First-principles data

GGA-PBEsol gives V_Ti[0] in Ti2IrAl3 [P63/mmc] (36-atom cell) a density of states N(E) averaged over approximately E_F ± 0.4 eV of 0.912 states/eV per atom, a spin polarisation in the vicinity of the Fermi level of 1.83 %, a total magnetic moment per cell of 2.335 μ_B and a max. atomic spin moment m_s of 0.296 μ_B. GGA-PBEsol predicts that YTaN2O [Pnma] has a computed band-gap energy of 1.1 eV. Measurements on YTaN2O (alloy, Pnma) find a band gap of 2.1 eV (diffuse reflectance). r²SCAN gives a neutral Si vacancy in Y2TiNbSi2 [P-4m2] (24-atom cell) (remark: doubtful: the cells may be in different spin or electronic states, so their differences needn't come from the stated change) a spin polarisation in the vicinity of the Fermi level of 18.28 % and a total magnetic moment per cell of 5.074 μ_B. r²SCAN gives Fe_Cu (site 1 of 2) in TiCu2 [P63/mmc] (1 in 24) an energy of substitution of 0.9 eV.